Within r²SCAN, an atomically thin sheet of CrGaS2Cl2 (on the lattice of CrGaS2Br2) (remark: doubtful) is found to have a CBM depth below vacuum of 5.83 eV.

In the lab, Sn (I4/mmm) shows a volume of 29.51 Å³/atom (diffraction). bct tin [I4/mmm] was studied in PBE+D3, where its volume equals 27.8 Å^3/atom.

Pb2Cd2SnSe5 [R3m] was studied in GGA-PBEsol, where its volume equals 25.5 Å^3/atom.

CdZnSe2 [P-4m2] (+2% biaxial strain in the (001) plane) was studied in LDA, where its conduction-band effective mass equals 0.05 m₀.